Simulation summary

Crystal & Symmetry & experiment & Method & Volume [Å³ per atom] \\
\hline
YBi2O4Cl & P4/mmm & volume 16.46 Å³/atom (diffraction) & LDA & 15.8 \\